Task: estimate the PBE result for Ga₂TeSe₂ (I4₁md).
Answer: energy of formation -0.52 eV per atom

Q: What does r²SCAN+rVV10 give for NaNi3O6Br (P1)?
A: The energy of formation is -1.06 eV per atom.

Q: What does r²SCAN+U give for Cu₂TiF₈ (P-1)?
A: The energy of formation is -2.59 eV per atom.

Q: What does r²SCAN give for K₄LiMg₃H₁₂ (Im-3m)?
A: The energy of formation is -0.24 eV per atom.

Task: estimate the r²SCAN+rVV10 result for ordered InTe₀.₅S₀.₅ (R3m).
Answer: energy of formation -0.52 eV per atom

Task: estimate the r²SCAN result for Lu₂Ni₃Cu₁₄ (R-3m).
Answer: energy of formation -0.14 eV per atom

Task: estimate the r²SCAN+rVV10 result for Li2CN2 (Pnnm).
Answer: energy of formation -0.75 eV per atom

Task: estimate the r²SCAN result for SrOsO₄(OH)₂ (P1).
Answer: energy of formation -1.48 eV per atom

Q: What does HSE06 give for Ba₂VO₄ (I4/mmm)?
A: The energy of formation is -2.83 eV per atom.

Q: What does r²SCAN give for CaThNi₄ (F-43m)?
A: The energy of formation is -0.26 eV per atom.

Task: estimate the r²SCANh result for LiCuO (I4/mmm).
Answer: energy of formation -1.33 eV per atom
In experiments on it, the formation enthalpy is -391.1 kJ/mol (powder, 298 K, HCl solution calorimetry at room temperature).

Q: What does r²SCAN give for ScCoP (Pnma) (spin-unpolarized)?
A: The energy of formation is -1.13 eV per atom.

Task: estimate the r²SCAN+U+rVV10 result for VReBr6 (Pnnm).
Answer: energy of formation -0.73 eV per atom

Task: estimate the r²SCAN+D4 result for Ge₃As₂Te₃ (R3m).
Answer: energy of formation 0.00 eV per atom

Task: estimate the r²SCAN+rVV10 result for 2H-WS₂.
Answer: energy of formation -0.92 eV per atom
Experimentally, WS2 (P63/mmc) has a formation enthalpy of -0.896 eV/atom (298 K).

Task: estimate the r²SCAN result for ordered Cs₀.₅Rb₀.₅FeO₂ (I-4).
Answer: energy of formation -1.78 eV per atom